Computed values

LDA gives rhombohedral AgPd3Se6 [R3] (remark: doubtful) a DOS near E_F (about ±0.4 eV) of 0.474 states/eV per atom.

HSE12 predicts that the (110) surface of BaCd2 [Imma] (11.0 Å film) has a DOS near E_F (about ±0.2 eV) of 0.615 states/eV per atom.

PBEsol+SOC predicts that the (100) surface of RhNi3 [I4/mmm] (3.5 Å film) has a work function of 5.09 eV.

r2SCAN+D3(BJ) gives the (10-11) surface of corundum-type V2O3 [R-3c] (7.9 Å film) (remark: doubtful) a work function of 4.19 eV. Measurements on V2O3 (R-3c) find a work function of 4.9 eV (photoemission spectroscopy).

mTASK gives a Pb substitutional on Na in tetragonal Na2RbCsSe2 [P4mm] (1 in every 8 substituted) a total spin magnetic moment of the cell of 0.999 Bohr magnetons and a largest atomic spin magnetic moment of 0.292 Bohr magnetons.

HSE06 gives MgHg3ZnTe5 [R3m] a unit-cell parameter a of 4.569 Å, a length of lattice vector c of 56.02 Å, a theoretical density of 6.538 g/cm³, an avg. NN distance r_NN of 2.780 Å and a closest atom–atom distance of 2.674 Å.

HSE06 gives a Cu substitutional on W in hexagonal WO3 [P6/mmm] (1 in every 6 substituted) a computed highest occupied to lowest unoccupied eigenvalue gap of 0.000 eV.

rVV10 predicts that a two-dimensional crystal of tetragonal Ni5GeS2 [I4/mmm] (1L nanosheet) has an enthalpy of formation of -0.30 eV atom⁻¹.

PBEsol+D3(BJ) predicts that the (101) surface of tetragonal Ag4Au5Ge [P4/mmm] (t_film = 8.6 Å) has a work function of 4.62 eV.

r2SCAN+D3(BJ)-ATM gives a neutral Ag-on-Ge antisite defect in tetragonal AlAgGeSe4 [I-4] (35-atom simulation cell) a total spin magnetic moment of the cell of 1.03 Bohr magnetons and a largest atomic spin magnetic moment of 0.113 Bohr magnetons.

r2SCAN predicts that the (110) surface of Z-phase TaCrN [P4/nmm] (8.5 Å film) has a surface formation energy of 2.41 J/m^2.

optPBE-vdW predicts that the (100) surface of tetragonal SnNi2Pu2 [P4/mbm] (t_film = 10.5 Å) (remark: not the ground state) has a magnetic moment of 2.07 Bohr magnetons per atom.

BEEF-vdW predicts that a neutral Zr-on-Zn antisite defect in orthorhombic SnZnAgZr [Pmmm] (32-atom simulation cell) has a DOS near E_F (about ±0.4 eV) of 0.423 states/eV per atom.

PET-OMat-S (machine-learned potential) predicts that a neutral I vacancy (next to 3 Ge) in a sheet of SrGe2I6 (27-atom cell, from the pure elements) has an E_form of 1.97 eV.

PBEsol gives the (001) surface of orthorhombic In2AuPd8 [Immm] (t_film = 12.0 Å) a work function of 4.83 eV.

r2SCAN gives the (010) surface of InBiTe [Pnma] (8.9 Å film) an electron affinity of 4.27 eV.

PBEsol predicts that a Rh substitutional on Mg (4-fold site) in trigonal Nb6Mg3O11 [P-3m1] (1 in every 6 substituted) has a unit-cell parameter a of 6.032 Å, a length of lattice vector c of 7.508 Å, an average nearest-neighbor distance at the 4-coordinate dopant site of 2.100 Å and a relative change in mean atomic volume of 1.004 %.

r2SCAN predicts that a thin (0001)-oriented layer of Fe2Ru2V3 (thickness ≈ 12 Å, indices referred to the ordered cell, Cu substituted for the outermost Fe) (remark: doubtful: the cells may be in different spin or electronic states, so their differences needn't come from the stated change) has a work function of 4.43 eV.

HSEsol+SOC predicts that the (010) surface of double perovskite La2LiSbO6 (t_film = 5.7 Å) has a computed direct band gap of 3.989 eV.

SevenNet-0 (machine-learned potential) gives orthorhombic SrO3 [Aea2] (remark: doubtful: it relaxed to a cell whose proportions differ from the given one's by over 8%) a θ_D from the mean sound velocity of 277.8 K.

HSE06 gives tetragonal In2TaTi [P4/mmm] a DOS near E_F (about ±0.2 eV) of 0.379 states/eV per atom and a Fermi velocity averaged over the Fermi surface of 6.407 10⁵ m/s.

HISS gives the (100) surface of orthorhombic GaIrSc [Pnma] (t_film = 9.5 Å) a DOS near E_F (about ±0.2 eV) of 0.517 states/eV per atom.

HSE06 gives orthorhombic CoTiGe [Pnma] a computed bandgap energy of 0.00 eV.

PBEsol gives a Cu substitutional on Ir in L12 Ir3Ta [Pm-3m] (1 in every 24 substituted) a DOS near E_F (about ±0.4 eV) of 0.410 states/eV per atom.

PET-MAD-S 1.6 (machine-learned potential) gives a neutral Pt monovacancy in cubic AlCuPtIr [F-43m] (32-atom cell, chemical potentials of the pure elements) an E_form of 1.34 eV.

PBEsol predicts that Hf4SiN2 [Cmcm] has a DOS near E_F (about ±0.4 eV) of 0.371 states/eV per atom.

r2SCAN gives a Na substitutional on Pd in L12 Pd3Fe (1 in every 24 substituted) (remark: doubtful: it includes the strain energy of another functional's geometry) an energy of substitution of 0.96 eV.

r2SCAN+D3(BJ) predicts that monoclinic Sb2SeTe2 [C2/m] has an average volume per atom of 30.9 Å3/atom. Measurements on Sb2SeTe2 (R-3m) find a volume of 30.32 Å³/atom (302 K, diffraction).

PBEsol gives cubic CrFrN2 [Fd-3m] a DOS near E_F (about ±0.4 eV) of 0.414 states/eV per atom.

HSE06 gives a neutral Mg-on-Zn antisite (site 2 of 2) in MgZn2O3 [Pmn21] (48-atom cell, from the pure elements) (remark: doubtful: it includes the strain energy of another functional's geometry) an E_form of -2.29 eV.

r2SCAN+rVV10 gives a two-dimensional crystal of hexagonal SnAt2 [P63mc] (1L nanosheet) an enthalpy of formation of -0.55 eV atom⁻¹.

r2SCAN+D3(BJ)-ATM gives the (100) surface of RbKSc2As2O [I4mm] (8.7 Å film) (remark: doubtful: it includes the strain energy of another functional's geometry) a surface formation energy of 0.95 J/m^2.